* 3R-AgNiO₂ (space group R3̄m): r²SCAN volume 11 Å³ per atom [experiment: volume = 11.45 Å³/atom (diffraction)]
* Na₂ZrO₃ (space group C2/m): r²SCAN volume 12 Å³ per atom
* BeGeSi29N40 (space group Pm): r²SCAN volume 10 Å³ per atom
* LiAlTa₂Nb₂O₁₂ (space group C2/m): r²SCAN volume 11 Å³ per atom
* Ag2CuPSe4 (space group I-4): r²SCAN volume 23 Å³ per atom
* Fe₂CoRu (space group Fm3̄m): r²SCAN volume 12 Å³ per atom
* ZnSi₇AsP (space group R3m): r2SCAN+rVV10 volume 20 Å³ per atom
* Mg3Sn3O6N2 (space group R-3m): HSE volume 12 Å³ per atom
* monoclinic CoV₂O₆: r2SCAN+U volume 11 Å³ per atom [experiment: CoV2O6 (C2): volume = 11.12 Å³/atom (diffraction)]
* MnF2 (space group Pca21): r2SCAN+U volume 12 Å³ per atom [experiment: MnF2 (P42/mnm): volume = 13.11 Å³/atom (diffraction)]
* Hf3TaWSi3N (space group P-6c2): r²SCAN volume 15 Å³ per atom
* Ba₂AsF (space group Pnma): HSE06+D3 volume 34 Å³ per atom